Simulation summary

According to r2SCAN+rVV10, SrCaSb in No. 139 has a volume of 34.1 Å³/atom.
When KAgCO3 (Ibca) is measured, the volume is 14.58 Å³/atom (293 K, diffraction). According to r²SCAN, KAgCO3 in No. 73 has a volume of 14.3 Å³/atom.
At the r2SCAN+rVV10 level, Be2BPN4 in No. 31 shows a volume of 7.2 Å³/atom.
At the r²SCAN level, MgSb2O4 in P42/mbc shows a volume of 15.4 Å³/atom.
According to r2SCAN+rVV10, Sr2AlSi2O6N in No. 113 has a volume of 13.2 Å³/atom.
At the r²SCAN level, Dy2NiGe6 in No. 64 shows a volume of 18.8 Å³/atom.
At the r²SCAN level, BaIrSi in No. 198 shows a volume of 24.4 Å³/atom.
At the r²SCAN level, CsSc3Th2S6 in No. 166 shows a volume of 22.6 Å³/atom.
At the r2SCAN+rVV10 level, SnBi in No. 194 shows a volume of 37.2 Å³/atom.
According to r²SCAN, CuGeAsSe in No. 160 has a volume of 21.7 Å³/atom.
According to r²SCAN, Cu3VSe4 in P-43m has a volume of 21.7 Å³/atom.
At the r²SCAN level, CuPt2Te2 in R-3m shows a volume of 19.9 Å³/atom.
In the lab, SeO2 (P42/mbc) shows a volume of 14.65 Å³/atom (173 K, diffraction). At the r²SCAN level, alpha-SeO2 shows a volume of 15.2 Å³/atom.
According to r²SCAN, Sc2In2Zr2N3 in No. 164 has a volume of 15.5 Å³/atom.
At the r²SCAN level, ScAlW3O12 in No. 198 shows a volume of 17.8 Å³/atom.
At the r²SCAN level, LiLa2LuSi2O8F2 in No. 4 shows a volume of 12.8 Å³/atom.
As measured, NiSi (Pnma) has a volume of 12.15 Å³/atom (diffraction). At the GGA-PBEsol level, orthorhombic NiSi in No. 62 shows a volume of 11.8 Å³/atom.
At the r²SCAN level, KCu3WS4 in No. 3 shows a volume of 22.6 Å³/atom.
At the HSE06+D3 level, CaSnS2 in P21/m shows a volume of 22.8 Å³/atom.
According to r2SCAN+rVV10, Bi4SbS7 in No. 8 has a volume of 25.4 Å³/atom.
According to HSEsol, Mg8Cd7Sn16GeP32 in No. 81 has a volume of 24.7 Å³/atom.
According to r²SCAN, TlRhGeSeS3 in No. 148 has a volume of 26.3 Å³/atom.
At the r²SCAN level, AuTiRuO6 in No. 10 shows a volume of 11.0 Å³/atom.
At the r2SCAN+rVV10 level, K2Nb(O2)F5 in No. 63 shows a volume of 15.3 Å³/atom.